Simulation summary

| Formula | Symmetry | Case | Functional | Computed energy gap [eV] | experiment |
|---|---|---|---|---|---|
| Al3InO6 | R-3, rhombohedral | - | HSE06@PBE | 5.43 | - |
| AlGaN2 | Pmn2_1, orthorhombic | - | DFT-PBE | 2.54 | - |
| SnGeSe4 | - | sheet | SCAN | 0.44 | - |
| Sc2Sn2O7 | Fd-3m | - | DFT-HSE06 | 4.44 | - |
| SnGeSeTe | Pm, monoclinic | at 1.5 gigapascals | GW (G₀W₀@PBE) | 0.19 | - |
| AlGaAsSb | P3m1, trigonal | biaxial ε∥ = +2%, (0001) plane | GW (G₀W₀@PBE) | 0.49 | - |
| TiZrBa2O6 | Fm-3m, cubic | - | DFT-HSE06 | 3.89 | TiZrBa2O6 (alloy, Pm-3m): band gap 3.3 eV (diffuse reflectance) |
| In2SeS | - | isolated sheet | DFT-r2SCAN | 2.07 | - |
| PtCoFe | Imm2, orthorhombic | -1% axial strain in the [010] direction | DFT-PBEsol | 0.00 | - |
| TiSiC2 | P3m1 | - | AM05 | 1.07 | - |
| BiSbNb2Cl16 | C2 | +3% uniaxial strain along [010] | HSE06@PBE | 2.74 | - |
| Si4Ge3Sn | Cm, monoclinic | - | PBE0 | 1.47 | - |
| ScLaGeI2 | - | isolated sheet, constrained to the LaYGeI2 lattice | HSE03 | 0.70 | - |
| GeSnC | P3m1, trigonal | - | DFT-PBEsol | 0.00 | - |
| AlPt2Ti2P | R3m, rhombohedral | - | r2SCANh | 1.42 | - |
| Fe | I4/mmm | +2.25% shear strain between [100] and [001] | SCAN | 0.00 | unstrained Fe (Im-3m): band gap 0 eV (a metal, no gap) |
| Ge2TeSe | Pmc21 | - | GLLB-SC | 0.79 | - |
| 1T-tin(IV) selenide | P-3m1, trigonal | - | DFT-PBE | 0.33 | band gap 1.0 eV (n-type) |
| WSe2 (tungsten(IV) selenide) | - | isolated sheet | DFT-HSE06 | 2.18 | - |
| Cs2NaYCl6 (dicesium sodium yttrium hexachloride) | P4/mmm, tetragonal | P4/mmm-ordered, unlike-pair fraction 33% | HSEsol | 3.79 | - |
| Ag2CuBN2 | I4/mmm, tetragonal | - | rSCAN | 0.00 | - |
| TiHfSr3O7 | I4mm, tetragonal | - | LDA+U | 2.12 | - |
| MoW3Se8 | Imm2, orthorhombic | - | DFT-PBE | 0.84 | - |
| Ti2SnPb3O9 | Pmm2, orthorhombic | - | DFT-HSE06 | 3.24 | - |
| TaPF | P3m1, trigonal | - | DFT (LDA) | 0.00 | - |
| thiospinel V2CuS4 | - | - | HSEsol | 0.00 | band gap 0 eV (spinel, a metal, no gap) |
| Al3In | I4/mmm | +2% biaxial strain in the (001) plane | RPBE | 0.00 | - |
| hexagonal Pd2Ge | P-62m | -1.5% biaxial strain in the (0001) plane | r2SCAN+rVV10 | 0.00 | - |
| Al2GaInN4 | P3m1, trigonal | - | DFT-PBE | 1.34 | - |
| Al3PAsSb | Cm, monoclinic | constrained to the Ga3PAsSb lattice | HSEsol | 1.52 | - |
| 312 MAX phase Ti3C2Sn | - | - | LDA (VWN) | 0.00 | - |
| Ti2PbCaO6 | P4/mmm, tetragonal | - | DFT-PBEsol | 1.47 | - |